DFT results

AM05 gives Ti2P (space group Pnma) a density of states within about 0.4 eV of the Fermi energy of 0.789 states/eV per atom. DFT-r2SCAN predicts that Bi2SbS4 (space group Imma) (+1% uniaxial deformation along [100]) has a volume per atom of 27 A^3/atom. DFT-r2SCAN predicts that B2Al4N3As3 (space group Cm) (remark: doubtful: the result may have an error that comes from the set-up or the analysis) has a mean first-shell distance at the B site of 1.988 Å. PBEsol+SOC predicts that intermetallic Ce2PdIn8 (space group P4/mmm) (+3% uniaxial deformation along [100]) has a magnetic moment per atom of 0.1 μ_B/atom. DFT-PBEsol gives Hg3STe2 (space group C2) (C2 order with 48% unlike pairs) (remark: doubtful) a mh* (harmonic average over directions) of 0.542 m_0. HLE17 predicts that chalcopyrite magnesium silicon arsenide (under biaxial strain of -3% in the (100) plane) has a threshold energy for strong absorption (10 per micrometer) of 2.657 eV, a reflectivity at 589 nm of 28.83 %, a refractive index at 589 nm of 3.319, a k at 589 nm of 0.026, a refractive index at 193 nm of 1.755 and a k at 193 nm of 2.376. vdW-DF2 predicts that intermetallic MnFe3Al2 (space group Cmmm) (P = 6 GPa) has a density of states within about 0.2 eV of the Fermi energy of 0.934 states/eV per atom, a spin polarization around the Fermi energy of 40.37 % and a largest local magnetic moment (spin contribution) of 1.398 μ_B. r²SCAN+rVV10 gives Nb2Se5 (niobium selenide) (space group Pmmn) a volume per atom of 32 A^3/atom. vdW-DF2 predicts that scandium dioxide (space group C2/m) has a ΔEf of -3.2 eV atom⁻¹. DFT-PBEsol gives intermetallic Nb4W2CoCu (space group R-3m) (remark: without LO-TO splitting) a highest-frequency Γ mode without LO–TO splitting of 216 cm-1. DFT-HSE06 gives intermetallic Ti4CoNiAl5 (space group Pm) (ε_biax = -3% in the (010) plane, all other strains zero) a calculated Eg of 0.0 eV. DFT-r2SCAN predicts that V9O17 (vanadium oxide) (space group P-1) (remark: doubtful: the cells may differ in a second way, such as a distortion that only some of them made, so their differences needn't come from the stated change) has a nearest-neighbor distance averaged over all atoms of 1.844 Å, a shortest O nearest-neighbour distance of 1.727 Å and a longest O–neighbour distance in the first coordination sphere of 2.146 Å. DFT-PBEsol gives Ca6AlFeO2 (calcium aluminum iron oxide) (space group Fm-3m) (remark: doubtful) a magnetic moment per atom of 0.1 μ_B/atom. r²SCAN+D3(BJ)-ATM gives carbon dioxide (space group Pbcn) an electron effective mass m* of 0.71 m_0. PET-OMat-S (machine-learned potential) predicts that iron diindium tetrasulfide (space group I-4) (under biaxial strain of -1.5% in the (110) plane) has a volume per atom of 24 A^3/atom. DFT-r2SCAN predicts that FeSb2O6 (space group P312) has a calculated Eg of 0.0 eV. DFT (LDA) predicts that Al2TeSe (space group P63mc) has a ΔEf of -0.5 eV atom⁻¹. MACE-MPA-0 (machine-learned potential) gives V3Co4Si (vanadium cobalt silicide) (space group Pmmm) (remark: doubtful: it relaxed to a cell whose proportions differ from the given one's by over 8%) a volume per atom of 12 A^3/atom. r²SCAN+SOC predicts that TaMoSi2 (space group R-3m) has a density of states within about 0.2 eV of the Fermi energy of 0.820 states/eV per atom and a Fermi velocity averaged over the Fermi surface of 3.880 10⁵ m/s. MACE-MPA-0 (machine-learned potential) gives Zr6C3N2 (space group C2/m) a bulk modulus of 200 GPa. LDA+U+SOC predicts that CmCl3 (space group P63/m) (under +1.2% shear between [11-20] and [1-100]) has a magnetic moment per atom of 1.6 μ_B/atom. DFT-HSE06 gives BaCaAsH (space group P63mc) an electron effective mass m* of 0.96 m_0. MACE-MPA-0 (machine-learned potential) predicts that intermetallic Mn4Co8SnPb3 (space group Pm-3m) has a volume per atom of 14 A^3/atom. PET-OMat-S (machine-learned potential) predicts that intermetallic TaRuCoGa (space group F-43m) (under biaxial strain of +1% in the (111) plane) has an energy relative to the unstrained structure of 3.410 meV atom⁻¹ and a direction-averaged in-plane stress σip (positive for tension) of 3.756 GPa. MACE-MPA-0+D3(BJ) (machine-learned potential) gives RbCsI2O6 (space group Pm) a bulk modulus of 24 GPa. DFT (LDA) gives GaIn3PAs3 (space group P3m1) a calculated Eg of 0.0 eV. DFT-r2SCAN gives ScBi3Ru2O9 (scandium bismuth ruthenium oxide) (space group C2/m) a shortest Bi nearest-neighbour distance of 2.277 Å and a longest Bi–neighbour distance in the first coordination sphere of 3.090 Å. Experimentally, unstrained Nb5Se4 (Ti5Te4 type, I4/m) has a = 9.868, c = 3.447 Å (single crystal, single-crystal X-ray diffraction). DFT-r2SCAN gives Nb5Se4 (niobium selenide) (space group I4/m) (under biaxial strain of +2% in the (110) plane) a unit cell dimension c of 3.518 Å, a crystal density of 7.417 g/cm3, a nearest-neighbor distance averaged over all atoms of 2.650 Å, a shortest Se nearest-neighbour distance of 2.627 Å, a longest Se–neighbour distance in the first coordination sphere of 2.894 Å and a strain perpendicular to the (110) plane of -1.515 %. r²SCAN+D3(BJ) predicts that CClP (space group I4mm) has an elastic modulus C11 of 3.43 GPa, an elastic modulus C12 of 5.28 GPa, an elastic modulus C13 of 1.11 GPa, an elastic modulus C33 of 14.12 GPa and an elastic modulus C44 of -1.29 GPa. In the lab, IrGa (Pm-3m) shows a formation enthalpy of -86.6 kJ/mol (298 K, direct synthesis calorimetry). DFT-HSE06 predicts that IrGa (space group Pnma) (remark: doubtful: it includes the strain energy of another functional's geometry) has a ΔEf of -0.4 eV atom⁻¹. Experiment gives C8H6Cl2N2 (Pca21) a volume of 11.31 Å³/atom (293 K, diffraction). r²SCAN+D3(BJ) gives C8H6Cl2N2 (space group Pca21) a volume per atom of 11 A^3/atom. AM05 predicts that intermetallic La2FeIn (space group P4/mmm) has a density of states within about 0.2 eV of the Fermi energy of 1.212 states/eV per atom, a Fermi velocity averaged over the Fermi surface of 2.848 10⁵ m/s, a spin polarization around the Fermi energy of -41.62 % and a largest local magnetic moment (spin contribution) of 1.540 μ_B.